Computed values

Task: estimate the RPBE result for a (0001) slab of hcp Ru (10.7 Å slab).
Answer: work function 4.7 eV
As measured, the (0001) surface of Ru (P63/mmc) has a work function of 5.4 eV ((0001) face).

Task: estimate the RPBE result for a neutral silver monovacancy (VAg) (site 1 of 2) in TcReAg2O8 (space group I-4) (supercell of 24 atoms).
Answer: net spin moment of the cell 0.999 μB and largest spin moment on one atom 0.208 μB

Q: What does PBE give for InAl2N3 (space group Cmc2_1)?
A: The volume is 12 Å³/atom.

Task: estimate the PBE+rVV10L result for a (11-20) slab of PdCo (space group P-6m2) (9.3 Å slab).
Answer: density of states within about 0.2 eV of the Fermi level 1.230 states/eV per atom, spin polarisation near the Fermi level -78.25 % and largest spin moment on one atom 2.005 μB

Q: What does LAK give for a sheet of InSbSe3?
A: The ionization potential is 5.5 eV.

Q: What does LDA give for the (0001) surface of rhombohedral Sb (space group R-3m) (11.1 Å film) (remark: doubtful: it includes the strain energy of another functional's geometry)?
A: The surface energy is 0.3 J/m2.

Task: estimate the PW91 result for CdMg (space group Amm2) (remark: doubtful: it includes the strain energy of another functional's geometry).
Answer: energy of mixing from Cd and Mg in the P63/mmc structure -93.18 meV/atom

Q: What does PBE give for a (11-20) film of SrGaAl (about 11 Å thick, with In for the outermost Al)?
A: The work function is 3.7 eV.

Q: What does rev-vdW-DF2 give for a free-standing 2D crystal of Pt2SSe3 (space group P2/m) (2-layer)?
A: The cleavage energy is 0.4 J/m2.

Q: What does PBE give for carbon on the nitrogen site (CN) (next to 3 Hf) in Hf3Ge3N8 (space group R3) (doped with 12.5% carbon) (remark: doubtful: the moment doesn't fit the electron count, so bands are partly filled on this k-mesh)?
A: The calculated widest gap near the Fermi level is 0.392 eV and the calculated gap between filled and empty levels is 0.000 eV.

Task: estimate the PBEsol result for a (110) slab of NiPtSi (space group F-43m) (7.7 Å slab).
Answer: work function 5.1 eV

Q: What does LDA give for spinel Al2CdSe4?
A: The density is 5.173 g/cm³, the mean distance to the nearest neighbour is 2.553 Å, the lattice constant a is 10.74 Å and the mean distance from Se to its 4 nearest neighbours is 2.556 Å.
Measurements on it find a density of 5.13 g/cm³ (spinel, calculated from X-ray cell; phase made at 4.5 GPa and 400 C) and a = 10.77 Å (spinel, metastable high-pressure phase).

Q: What does r2SCAN give for a sheet of InGaSe2 (remark: doubtful)?
A: The ionization potential is 5.5 eV.

Q: What does PBEsol give for RuAg (space group R-3m)?
A: The density of states within about 0.4 eV of the Fermi level is 1.258 states/eV per atom.

Task: estimate the r²SCAN+D3(BJ) result for bismuth on the selenium site (BiSe) (site 1 of 7) in Hf4Se7Te (space group Pm) (doped with 14.3% bismuth).
Answer: lattice constant a 6.528 Å, lattice constant b 3.742 Å, lattice constant c 13.10 Å, mean distance from the doped site to its 3 nearest neighbours 3.054 Å and change in volume per atom 2.826 %

Q: What does PET-MAD-S 1.6 (machine-learned potential) give for a neutral Pb-on-Se antisite in a sheet of SnPbSSe (36-atom cell, from the pure elements)?
A: The formation energy is 2.9 eV.

Q: What does PBE+D3(BJ) give for a free-standing 2D crystal of ZrHfS4 (space group C2/m) (2-layer)?
A: The hole mass (harmonic mean over directions) is 0.263 m_e.

Q: What does PBEsol give for a neutral tungsten monovacancy (VW) (site 2 of 2) in WN (space group P6_3/mmc) (32-atom supercell, N-rich conditions)?
A: The formation energy is -2.1 eV.

Q: What does r²SCAN+D4 give for a sheet of LiOH (space group P4/nmm) (2 layers)?
A: The calculated smallest direct gap is 4.665 eV.

Q: What does PBEsol give for Ni2Pd3VGe3 (space group Amm2)?
A: The formation energy is -0.3 eV/atom.

Q: What does PBEsol+D3 give for Bi substituting for Sn in Cu2ZnSnS4 (space group I-42m) (1 in 4)?
A: The calculated gap between filled and empty levels is 0.000 eV.

Task: estimate the revPBE result for a (001) slab of GeSiO4 (space group P-42_1m) (11.2 Å slab) (remark: doubtful: it includes the strain energy of another functional's geometry).
Answer: surface energy 2.1 J/m2

Q: What does r²SCANh give for arsenic on the sulfur site (AsS) (site 3 of 3) in Sn2S3Se (space group P3m1) (1-in-12 replacement) (remark: doubtful: the k-mesh, or the interpolation on it, may be too coarse)?
A: The calculated widest gap near the Fermi level is 0.435 eV, the calculated gap between filled and empty levels is 0.435 eV, the net spin moment of the cell is 1 μB and the largest spin moment on one atom is 0.247 μB.

Q: What does PBEsol give for a (11-20) slab of AlInN2 (space group P3m1) (5.0 Å slab)?
A: The surface energy is 1.7 J/m2.

Q: What does r2SCAN give for a (110) slab of Hf3CN2 (space group I4/mmm) (4.6 Å slab)?
A: The calculated band gap is 0.0 eV.

Q: What does PBEsol give for a (111) slab of vacancy-ordered double perovskite TiRb2Cl6 (space group Fm-3m) (17.1 Å slab)?
A: The ionization potential is 6.6 eV.

Task: estimate the r2SCAN result for ScGe2NbTe8 (space group Cm) (remark: doubtful: it includes the strain energy of another functional's geometry).
Answer: formation energy -0.4 eV/atom

Q: What does PBE give for FeCoB (space group Fmmm)?
A: The density of states within about 0.4 eV of the Fermi level is 0.857 states/eV per atom, the spin polarisation near the Fermi level is -30.69 % and the largest spin moment on one atom is 1.924 μB.

Task: estimate the SevenNet-0 (machine-learned potential) result for Cd3ZnMgO5 (space group Cm).
Answer: formation energy -1.4 eV/atom

Task: estimate the MACE-MPA-0 (machine-learned potential) result for tarbuttite (HZn2PO5).
Answer: formation energy -1.9 eV/atom

Q: What does revPBE give for the (001) surface of β-tin Si (space group I41/amd) (10.5 Å film)?
A: The work function is 4.2 eV.
Experiment gives Si (Fd-3m) a work function of 4.8 eV (single crystal, (001) face, clean 2x1 reconstructed surface, doping below 1e18 cm-3, photoemission yield spectroscopy).

Q: What does WC give for a (100) slab of FeCo (space group Cmmm) (5.6 Å slab) (remark: doubtful: it includes the strain energy of another functional's geometry)?
A: The surface energy is 3.6 J/m2.